crystal; symmetry; case; method; calculated direct band gap [eV]; measured
Y₂GeSiO₇; Cm, no. 8; +2% biaxial strain parallel to (001), zero out-of-plane strain; GGA-PBEsol; 4.232; -
cubic perovskite PbSnO3; Pm-3m; -; GW (G0W0@PBE); 3.923; PbSnO3 (Fd-3m): band gap 2.8 eV (powder, UV-vis diffuse reflectance)
GeBi₂Te₄; -; sheet, uniaxially strained in-plane by +1%, normal to a shortest lattice vector; SCAN; 0.584; -
HfZr₃O₈; P4̄m2, no. 115; (001) biaxial strain, ε = +0.8%; rev-vdW-DF2; 4.046; -
GaIn3P4; Cm; -; GGA-PBEsol; 0.643; In0.75Ga0.25P (P63mc): band gap 1.6 eV (nanostructure, 10 K, photoluminescence assigned to band-to-band emission)
GaSc₅N₆; P6̄m2, no. 187; uniaxial [0001] strain of -1.5%; GGA-PBEsol; 1.589; -
Tl₃VSe₄; I4̄3m, no. 217; -; GW (G0W0@PBE); 2.713; -
Li₃AgAuBr₅; Imm2, no. 44; -; vdW-DF2; 1.532; -
4H-ZnS; -; -; LDA; 2.470; band gap 3.85 eV (4H)
AlBNAs; R3m, no. 160; (0001) biaxial strain, ε = -1.5%; r²SCAN; 1.036; -
CsPbCl2Br; P4/mmm; +2.4% biaxial strain in the (100) plane; GW (G0W0@PBE); 3.148; unstrained CsPbCl2Br (alloy, Pnma): band gap 2.88 eV
SnHfO4; Cmmm; on the lattice of SnGeO4; PBE0@PBE; 5.710; -
Ga4Se3S; -; sheet, -0.5% biaxial strain in its plane; HSEsol; 3.206; -
Sn4AsF4Cl; Cm; at 4.5 GPa; HSE; 0.480; -
GaAl₃N₄; Pm, no. 6; -; GGA-PBE; 3.387; Al0.75Ga0.25N (alloy, wurtzite, P63mc): band gap 5.25 eV (film, 300 K, deep-UV photoluminescence)
PTaF₈; Cmmm, no. 65; at 1.5 GPa; optB86b-vdW; 2.462; -
Cs2Pb2Cl3I3; Pmm2; at 1.5 GPa; PBE+rVV10L; 1.745; -
Nb2WRuO8; Cmm2; -1% biaxial strain in the (001) plane; GGA-PBE; 0.206; -
Ga2AlN3; R3; -; HSE06@PBE; 3.925; Ga2AlN3 (alloy, P63mc): band gap 4.09 eV (film, photoluminescence peak)
Cd2HgS2Se; P3m1; +0.8% biaxial strain in the (0001) plane; HSE; 0.869; -
BaGeCO; P3m1, no. 156; -; PBE+D3(BJ); 1.099; -
LuNbO₄; Cmmm, no. 65; -; mBJ; 3.202; -
Hf₂ZrS₆; R3̄, no. 148; +2% biaxial strain parallel to (0001), zero out-of-plane strain; GW (G0W0@PBE); 2.420; -
YF3; Fm-3m; -; r²SCAN; 6.877; -